Within DFT (PBE), a 2D sheet of GaSbSe$_{2}$Te (+1.5% biaxial strain in its plane) is found to have a mean nearest-neighbour distance of 2.774 angstrom, a thickness t measured between outermost atomic centres of 6.689 angstrom, a minimum distance from Sb to its nearest neighbors of 2.803 angstrom and a longest center-to-vertex distance in the Sb coordination polyhedron of 3.138 angstrom.

RuAl$_{2}$ (I4/mmm, no. 139) was studied in DFT (PBE), where its compression modulus equals 166 GPa.

monoclinic InSe was studied in PBE+D3(BJ), where its G$_{H}$ equals 18.68 GPa, its E$_{VRH}$ equals 47.25 GPa, its energy relative to the P63/mmc phase equals -0.61 meV/atom and its Voigt-Reuss-Hill Poisson ratio ν$_{VRH}$ equals 0.265.

Within DFT (PBE), 8H-SiC (P6$_{3}$mc, no. 186) (+1% uniaxial strain along [1-100]) is found to have a unit-cell parameter a of 3.117 angstrom, a cell length c of 20.23 angstrom, a density ρ of 3.149 g cm⁻³, a mean nearest-neighbour distance of 1.898 angstrom, a minimum distance from C to its nearest neighbors of 1.898 angstrom and a longest center-to-vertex distance in the C coordination polyhedron of 1.908 angstrom. Measurements on unstrained SiC (4-layer polytype, P63mc) find a density of 3.19 g/cm³ (ceramic, sintered, mixed 4H/6H, powder with 0.22 wt% O). Measurements on unstrained SiC (8H, P63mc) find a = 3.078, c = 20.108 Å.

Within DFT (PBE), Rb$_{2}$SnF$_{6}$ (P$\bar{3}$, no. 147) (+1.8% shear strain between [0001] and [1-100]) is found to have a calculated minimum vertical band gap of 5.201 eV.

Within bond-order (force field), wurtzite CdSe (P63mc) (+1.6% biaxial strain in the (0001) plane, other dimensions held) (remark: without LO-TO splitting) is found to have an ω$_{max}$(Γ) of 218 cm⁻¹.

MgLa$_{6}$Al (P4/mmm, no. 123) was studied in PW91, where its electronic density of states near the Fermi level (within about 0.2 eV) equals 1.287 states/eV per atom.

Rb$_{2}$TeCl$_{3}$Br$_{3}$ (R3m, no. 160) (on the lattice of K2TeCl3Br3) was studied in DFT (PBE), where its calculated E$_{gap}$ equals 2.09 eV.

InScO$_{3}$ (C2/m, no. 12) was studied in r2SCAN meta-GGA, where its calculated E$_{gap}$ equals 3.56 eV.

delta-AuSn (P63/mmc) (-4.5% biaxial strain in the (11-20) plane) was studied in PET-MAD-S 1.6 (machine-learned potential), where its volume per atom equals 22.1 Å³/atom. Experiment gives unstrained AuSn (P63/mmc) a volume of 22.35 Å³/atom (diffraction).

Within DFT (PBEsol), SnSi$_{7}$C$_{8}$ (P3m1, no. 156) (-2.4% biaxial strain in the (0001) plane) is found to have a volume per atom of 10.5 Å³/atom.

Within PBE+D3(BJ), AuGaF4 (Cmmm) (remark: doubtful) is found to have a lattice parameter b of 7.979 angstrom and a mean nearest-neighbour distance of 2.001 angstrom.